Computed values

We ran r2SCAN+rVV10 on a (101)-oriented AlInMgTe4 surface in I-4 (remark: may be polar) and found that its surface energy per unit area is 0.52 J/m². We ran r2SCAN+rVV10 on Sc12KTe15 in P-62m and found that its E_form is -1.40 eV atom⁻¹. We ran r²SCAN on K3Y3AgMg4GaSe3S9 in P3 and found that its calculated band gap including spin-orbit coupling is 2.20 eV. When rock-salt GeS in Fm-3m is calculated with r2SCAN+D4, the density ρ is 4.49 g/cm^3 and the DOS at EF is 0.003 per eV per atom. Experiment gives GeS (amorphous) a density of 3.31 g/cm³ (freshly precipitated powder). When ordered Ge0.5Si0.5Se2 in P-42m is calculated with r2SCAN+rVV10, the bulk elastic modulus is 30 GPa. We ran HSE06 on Ca2NaRbI6 in R-3 and found that its calculated direct gap Eg^dir is 5.13 eV. We ran r2SCAN+rVV10 on Co2Nd2KSi2 in P4/nmm and found that its density ρ is 4.69 g/cm^3, its E_compound − E_competing phases is 45 meV per atom and its DOS at EF is 0.33 per eV per atom. We ran HSE06 on Cd2Ca3O5 in R-3m and found that its calculated direct gap Eg^dir is 3.71 eV and its calculated band gap including spin-orbit coupling is 3.70 eV. We ran r²SCAN on Hf4Ta3Sn2C6 in P-3m1 and found that its E_form is -0.79 eV atom⁻¹. We ran r²SCAN on YWSi in P4/nmm and found that its density ρ is 8.58 g/cm^3, its E_compound − E_competing phases is 112 meV per atom, its E_coh is 6.07 eV atom⁻¹ and its DOS at EF is 0.46 per eV per atom. When RhBiS in P213 is calculated with the study of doping limits (r2SCAN, against HSE06's band edges), the p-type doping limit relative to the valence band maximum is -0.67 eV and the n-type doping limit (E_CBM − EF) is -0.50 eV. We ran r²SCAN on Ru2SrSb2 in I4/mmm and found that its magnetic moment per atom is 0.00 μ_B/atom. When ZnBeGe2As4 in I-4 is calculated with a fit to the RPA's screening (on r2SCAN's bands), the inverse range of the dielectric screening is 1.21 Å⁻¹. We ran r²SCAN on GaOsO4 in C2/m and found that its atomic volume is 10.4 Å^3/atom. When VTi9B2Sb6 in P312 is calculated with PBEsol, the E_form is -0.64 eV atom⁻¹. We ran r2SCAN+U+rVV10 on the (101) surface of Cu3O2(O2) in P-1 (remark: may be polar) and found that its surface energy per unit area is 1.23 J/m². When SrIrO3 in P6322 is calculated with r²SCAN, the area-averaged γ of the equilibrium crystal shape (ECS) is 0.83 J/m², the surface area fraction of the dominant form on the equilibrium crystal shape is 68 %, the Wulff shape flatness is 1, the elongation of the crystal's equilibrium form is 2.11, the Wulff shape sphericity Ψ is 0.87 and the formation energy of a 5-nanometer particle is -1.695 eV atom⁻¹. When ordered Ga1.5Al0.5O3 in Cm is calculated with HSE06, the atomic volume is 10.2 Å^3/atom. When pyrite-type CdSe2 in Pa-3 is calculated with r2SCAN+rVV10, the density ρ is 6.14 g/cm^3, the E_compound − E_competing phases is 18 meV per atom and the E_coh is 2.71 eV atom⁻¹. We ran r²SCAN on Ni2TiZrGe2 in P-4m2 and found that its atomic volume is 15.8 Å^3/atom. When X2-Y2SiO5 in C2/c is calculated with r²SCAN, the E_form is -3.66 eV atom⁻¹. In experiments on it, the formation enthalpy is -2868 kJ/mol (high-temperature drop solution calorimetry). We ran r²SCAN on Ni5As3 in C2/c and found that its calculated band gap is 0.00 eV. When V15N16 in P-6m2 is calculated with r²SCAN, the area-averaged γ of the equilibrium crystal shape (ECS) is 1.15 J/m², the surface area fraction of the dominant form on the equilibrium crystal shape is 73 % and the elongation of the crystal's equilibrium form is 1. We ran r²SCAN on rock-salt LaSb and found that its density ρ is 6.12 g/cm^3, its E_compound − E_competing phases is -291 meV per atom, its E_coh is 4.77 eV atom⁻¹ and its DOS at EF is 0.06 per eV per atom. In experiments on LaSb (Fm-3m), the cohesive energy is 913 kJ/mol (heats of formation). We ran r²SCAN on Pt4Fe5Ge in P4/m and found that its E_form is -0.29 eV atom⁻¹. When AlBiO3 in I4/m is calculated with r2SCAN+rVV10, the magnetic moment per atom is 0.00 μ_B/atom. We ran r²SCAN on CuV24Ti12C30 in C2/m (no spin) and found that its E_form is -0.73 eV atom⁻¹. We ran r²SCAN on In2PdSr in Cmcm and found that its magnetic moment per atom is 0.00 μ_B/atom. When kotulskite (PdTe) in P63/mmc is calculated with r2SCAN+rVV10, the atomic volume is 21.5 Å^3/atom. In experiments on it, the volume is 21.17 Å³/atom (diffraction). When Sc2Ba3H6O3 in R-3c is calculated with r²SCAN, the E_form is -1.66 eV atom⁻¹. When Va(Se)^{×} in Sc2Te2Se in C2/c is calculated with r2SCAN+rVV10, the change in total supercell magnetisation on introducing a vacancy is 1.6 μB. When Ga2Pt2Mg3Na in P3m1 is calculated with PBEsol, the shear modulus G is 33 GPa and the Young's modulus E is 86 GPa.